First-principles data

## Ta (space group Im-3m)
MS2 results
density of states N(E) averaged over approximately E_F ± 0.2 eV: 1.289 states/eV per atom
average v_F: 6.187 10⁵ m/s

## hcp cobalt
DFT-PBE results
density of states N(E) averaged over approximately E_F ± 0.2 eV: 0.829 states/eV per atom
average v_F: 3.813 10⁵ m/s
spin polarisation near the Fermi level: -61.46 %
largest atomic spin magnetic moment: 1.646 μ_B
measured: ordered moment = 1.71 μB (powder, for Co)

## PbHgSe₂ (space group R3̄m)
revTPSS results
remark: doubtful
density of states N(E) averaged over approximately E_F ± 0.2 eV: 0.127 states/eV per atom

## Ta2NbC3 (space group P-6)
revPBE results
density of states N(E) averaged over approximately E_F ± 0.2 eV: 0.678 states/eV per atom

## CoPd₂Si₆ (space group I4/mmm)
LDA (VWN) results
density of states N(E) averaged over approximately E_F ± 0.2 eV: 0.226 states/eV per atom

## SrHg (space group Pm3̄m), in the unit cell of CaHg
PBE+D3 results
density of states N(E) averaged over approximately E_F ± 0.2 eV: 0.530 states/eV per atom
average v_F: 7.092 10⁵ m/s
polycrystalline shear modulus in the Voigt-Reuss-Hill approximation: 28.87 GPa
E_VRH: 75.66 GPa
elastic modulus C11: 90.81 GPa
elastic modulus C12: 54.28 GPa

## TaNb₄N₅ (space group Cm), -3% strain applied along the [001] axis
DFT-PBEsol results
density of states N(E) averaged over approximately E_F ± 0.2 eV: 0.115 states/eV per atom
strain energy per atom: 20.66 meV per atom
tension-positive uniaxial stress: -20.66 GPa

## Mo₆BC₃ (space group Amm2)
r2SCAN+SOC results
density of states N(E) averaged over approximately E_F ± 0.2 eV: 0.540 states/eV per atom

## Th₃Si₂ (space group P4/mbm), biaxially strained by +2% in the (100) plane
DFT-r2SCAN results
density of states N(E) averaged over approximately E_F ± 0.2 eV: 0.841 states/eV per atom
strain energy per atom: 11.16 meV per atom
avg. in-plane stress (+ = tension): 3.306 GPa

## manganese(II) sulfide (space group Fm3̄m)
DFT-PBE results
remark: not the ground state
density of states N(E) averaged over approximately E_F ± 0.2 eV: 0.389 states/eV per atom
average v_F: 4.720 10⁵ m/s
spin polarisation near the Fermi level: 23.96 %
polycrystalline shear modulus in the Voigt-Reuss-Hill approximation: 36.99 GPa
E_VRH: 90.84 GPa
elastic modulus C11: 99.76 GPa
measured: C11 = 143 GPa (NaCl structure)

## In2Ga2As3F3 (space group R3), on the lattice of In2Ga2P3F3
DFT-r2SCAN results
density of states N(E) averaged over approximately E_F ± 0.2 eV: 0.195 states/eV per atom

## In₂B₂N₃P (space group P3m1), in the unit cell of Ga₂B₂N₃P
r2SCAN+rVV10 results
density of states N(E) averaged over approximately E_F ± 0.2 eV: 0.263 states/eV per atom